Simulation summary

indium sulfide (space group R-3m), on the lattice of Sb2S3
functional: SevenNet-l3i5+D3(BJ) (machine-learned potential)
bulk modulus: 30 GPa
measured: unstrained In2S3 (I41/amd): bulk modulus 57 GPa (powder, 300 K, synchrotron X-ray diffraction in a diamond anvil cell)

scandium niobate (space group P21)
functional: MACE-MPA-0 (machine-learned potential)
bulk modulus: 192 GPa

Ca3GeS (space group Pm-3m)
functional: PET-OMAD-S (machine-learned potential)
bulk modulus: 39 GPa

aluminum arsenide (space group Pa-3)
functional: LDA
bulk modulus: 75 GPa
measured: AlAs (zincblende, F-43m): bulk modulus 77 GPa

Ti-Pt-Al compound TiPtAl2 (space group Fm-3m), on the lattice of TiNiAl2
functional: PET-OMat-S (machine-learned potential)
bulk modulus: 186 GPa

lanthanum lutetium oxide (space group P63/mmc)
functional: PBEsol
bulk modulus: 140 GPa

Y-Ga compound YGa3 (space group Pm-3m), on the lattice of YAl3
functional: optB88-vdW
bulk modulus: 69 GPa

gallium arsenide, on the lattice of GaP
functional: LDA
bulk modulus: 123 GPa
measured: unstrained GaAs (F-43m): bulk modulus 75.5 GPa (300 K, adiabatic)

indium monosulfide (space group P63/mmc)
functional: PBE+D3(BJ)
bulk modulus: 31 GPa

GdGaO3 (space group R3c)
functional: SevenNet-0 (machine-learned potential)
bulk modulus: 131 GPa

rocksalt rubidium chloride
functional: SevenNet-0 (machine-learned potential)
bulk modulus: 12 GPa
measured: bulk modulus 15.6 GPa (NaCl structure, 298 K, adiabatic)

cadmium metaarsenate (space group P-31m)
functional: PBE
bulk modulus: 129 GPa